Simulation summary

Crystal  Space group  System  measured  Theory  Result
Mg5ZnO6  P-6m2  -1% biaxial strain in the (11-20) plane  -  WC  calculated E<sub>g</sub>^dir 2.979 eV
NiSiS3  C2/m  -  -  hybrid DFT (HSE06)  calculated E<sub>g</sub>^dir 2.952 eV; orientationally averaged effective hole mass (harmonic average) 1.260 mₑ
AuK<sub>3</sub>Se<sub>2</sub>  R-3c  -  -  GW (G₀W₀@HSE06)  calculated E<sub>g</sub>^dir 4.253 eV
Te2Se  R3m  +1.2% biaxial strain in the (0001) plane  -  HSE06+D3(BJ)  calculated E<sub>g</sub>^dir 0.889 eV
Cd<sub>4</sub>SSe<sub>3</sub>  Pm  -  -  DFT-PBEsol  calculated E<sub>g</sub>^dir 0.608 eV
AlGa<sub>2</sub>N<sub>4</sub>Sc  P2/m  on the lattice of ScIn2AlN4  -  DFT-PBEsol  calculated E<sub>g</sub>^dir 1.036 eV
O<sub>4</sub>SiSn  Cmmm  at 10 GPa  -  DD-r2SCANH  calculated E<sub>g</sub>^dir 5.947 eV
Ba<sub>2</sub>PtSe  R-3m  -  -  HSE12s  calculated E<sub>g</sub>^dir 2.063 eV
Al<sub>2</sub>B<sub>2</sub>O<sub>7</sub>Sr  R32  -  -  hybrid DFT (HSE06)  calculated E<sub>g</sub>^dir 6.414 eV
NaMg2AlS4  I-42m  +1.2% biaxial strain in the (100) plane  -  hybrid DFT (HSE06)  calculated E<sub>g</sub>^dir 4.495 eV
AlH3  Immm  -  AlH3 (R-3c): optical gap = 3.72 eV (powder, UV-vis diffuse reflectance absorption edge)  HSE06+D3(BJ)  calculated E<sub>g</sub>^dir 3.438 eV
AlGaTe<sub>3</sub>  Cc  -1% biaxial strain in the (100) plane  -  HSE12s  calculated E<sub>g</sub>^dir 1.438 eV; energy difference ΔE with respect to the unstrained lattice 1.215 meV atom⁻¹; average in-plane stress (tensile positive) -0.622 GPa